Fe4Co5 (space group I4/mmm) | DFT-r2SCAN | volume 11.3 Å³/atom
V2GeC (space group P6_3/mmc) | DFT-r2SCAN | phonon-limited resistivity at 300 K 29.0 μΩ cm; vs experiment: resistivity = 21 μΩ cm (295 K)
CuInSiSe4 (space group I-4) | r²SCAN+rVV10 | lattice thermal conductivity in its best direction at 300 K by the Boltzmann equation in r2SCAN 6.23 W/(m K)
Ag2NiF6 (space group P2_1/c) | DFT-HSE06 | calculated band gap 1.08 eV
Ca2MgIr2 (space group Immm) | DFT-r2SCAN | volume 21.4 Å³/atom
Mg3ZnO4 (space group Cm) | r²SCAN, of the electrons alone, at long wavelengths | birefringence 0.023 | refractive index 1.757
Ba3Zn2As4 (space group C2/m) | r²SCAN+rVV10, harmonic | lowest phonon among the waves that double the cell (negative if imaginary) by r2SCAN 39 cm⁻¹ | highest phonon at Γ without the LO shift by r2SCAN 244 cm⁻¹ | lowest optical phonon at Γ (negative if imaginary) by r2SCAN 60 cm⁻¹ | mean phonon frequency by r2SCAN 118 cm⁻¹ | zero-point energy by r2SCAN 22.0 meV per atom | ratio of the lowest phonon gap's upper edge to its lower (1 if there is no gap) by r2SCAN 1.23
Hf3ZrO (space group Cm) | linear response in r²SCAN | electron-phonon coupling λ 0.46
Hg2Cd2ZnTe5 (space group C2) | r²SCAN+rVV10 | calculated band gap 0.58 eV
Hf2MoIn (space group P4/mmm) | DFT-r2SCAN | volume 19.9 Å³/atom
α-BiNbO4 | Boltzmann equation in r²SCAN | share of the lattice thermal conductivity that is tunnelling between modes at 300 K by the Boltzmann equation in r2SCAN 20.04 % | ratio of the best direction's lattice thermal conductivity to the worst's at 300 K by the Boltzmann equation in r2SCAN 1.46 | lattice thermal conductivity in its worst direction at 300 K by the Boltzmann equation in r2SCAN 2.11 W/(m K) | mean width of the phonons, as a share of their frequency, at 300 K by the Boltzmann equation in r2SCAN 3.19 % | mean lattice thermal conductivity in r2SCAN at 300 K 2.6 W/(m K)
Fe7Ni (space group Im-3m) | r²SCAN, with independent particles | film's extinction coefficient k at 193 nm 1.65 | film's refractive index n at 193 nm 0.91 | thickness for an optical density of 3 at 193 nm 69 nm